First-principles data

According to PBE, KYPt$_{2}$P$_{2}$ [No. 25] has an E$_{f}$ of -0.85 eV/atom.
According to PBE, CsAlMo2O8 [P-3m1] (remark: doubtful: it includes the strain energy of another functional's geometry) has an E$_{f}$ of -2.29 eV/atom.
At the PBEsol level, InAlZnO$_{4}$ [No. 160] shows an E$_{f}$ of -2.11 eV/atom.
According to rVV10, PbBeS$_{2}$ [No. 187] has an E$_{f}$ of -0.58 eV/atom.
At the PW91 level, Hf6C5N [P-3m1] (remark: doubtful: it includes the strain energy of another functional's geometry) shows an E$_{f}$ of -1.18 eV/atom.
At the MACE-MPA-0 (machine-learned potential) level, Ba4Zr3SnO12 [P4/mmm] shows an E$_{f}$ of -3.12 eV/atom.
At the PBE level, CdMnTe$_{2}$ [No. 122] (remark: not the ground state) shows an E$_{f}$ of -0.26 eV/atom.
At the PBE+U level, EuPd$_{2}$C$_{2}$ [No. 70] shows an E$_{f}$ of 0.49 eV/atom.
At the PW91 level, CdZn$_{5}$S$_{3}$Se$_{3}$ [No. 8] (remark: doubtful: it includes the strain energy of another functional's geometry) shows an E$_{f}$ of -0.68 eV/atom.
In the lab, HfCl3 (phase not stated) shows a formation enthalpy of -778 kJ/mol. According to rev-vdW-DF2, HfCl$_{3}$ [No. 162] has an E$_{f}$ of -1.81 eV/atom.
At the optB88-vdW level, SnZrS$_{2}$Se$_{2}$ [No. 156] shows an E$_{f}$ of -0.77 eV/atom.
At the PBE level, LiCa2BiO4 [P4/mmm] shows an E$_{f}$ of -1.72 eV/atom.
According to PBE, InPb$_{2}$NbO$_{6}$ [No. 123] (remark: doubtful: it includes the strain energy of another functional's geometry) has an E$_{f}$ of -1.70 eV/atom.
At the PBE level, ScBSe$_{3}$ [No. 119] shows an E$_{f}$ of -0.66 eV/atom.
At the SevenNet-l3i5 (machine-learned potential) level, TaWMoAl [No. 216] shows an E$_{f}$ of -0.10 eV/atom.
According to PBE, BaPb2Zr3O9 [Amm2] has an E$_{f}$ of -2.75 eV/atom.
According to PBE, HfSnO$_{4}$ [No. 115] has an E$_{f}$ of -2.45 eV/atom.
At the PET-MAD-S 1.6+D3(BJ) (machine-learned potential) level, InGa$_{2}$Al$_{2}$N$_{5}$ [No. 8] shows an E$_{f}$ of -0.96 eV/atom.
At the SevenNet-0 (machine-learned potential) level, Li$_{6}$AsPO$_{8}$ [No. 195] shows an E$_{f}$ of -2.08 eV/atom.
According to WC, VMoN$_{2}$ [No. 166] (remark: doubtful: it includes the strain energy of another functional's geometry) has an E$_{f}$ of -0.67 eV/atom.
At the PBE level, Ag$_{5}$FBr$_{4}$ [No. 139] shows an E$_{f}$ of -0.52 eV/atom.
At the SCAN level, WMoN$_{2}$ [No. 156] (remark: doubtful: it includes the strain energy of another functional's geometry) shows an E$_{f}$ of -0.14 eV/atom.
According to PBE+U, EuNi$_{9}$In$_{2}$ [No. 127] has an E$_{f}$ of -0.12 eV/atom.
At the PET-MAD-S 1.6 (machine-learned potential) level, Pd$_{2}$CuIn [No. 156] shows an E$_{f}$ of 0.03 eV/atom.
At the PBEsol level, ScInSi$_{2}$O$_{7}$ [No. 12] shows an E$_{f}$ of -2.74 eV/atom.
According to vdW-DF, CuO$_{2}$ [No. 63] has an E$_{f}$ of -0.17 eV/atom.
When KNbO3 (orthorhombic perovskite, Amm2) is measured, the formation enthalpy is -1336 kJ/mol, or -2.769 eV/atom (powder, 298 K, oxide melt solution calorimetry with thermochemical cycle). At the PBEsol level, rhombohedral perovskite KNbO$_{3}$ shows an E$_{f}$ of -2.59 eV/atom.
According to PBE, In$_{4}$Sb$_{3}$As [No. 156] has an E$_{f}$ of -0.13 eV/atom.
According to PBEsol, InGa$_{3}$Al$_{2}$N$_{6}$ [No. 146] has an E$_{f}$ of -0.80 eV/atom.
At the PBE level, InB$_{4}$As$_{5}$ [No. 160] (remark: doubtful: it includes the strain energy of another functional's geometry) shows an E$_{f}$ of 0.10 eV/atom.
At the MACE-MPA-0+D3(BJ) (machine-learned potential) level, KLaZr$_{2}$O$_{6}$ [No. 25] shows an E$_{f}$ of -3.38 eV/atom.
At the r2SCAN level, CoNiGe [P3m1] (remark: doubtful: it includes the strain energy of another functional's geometry) shows an E$_{f}$ of -0.11 eV/atom.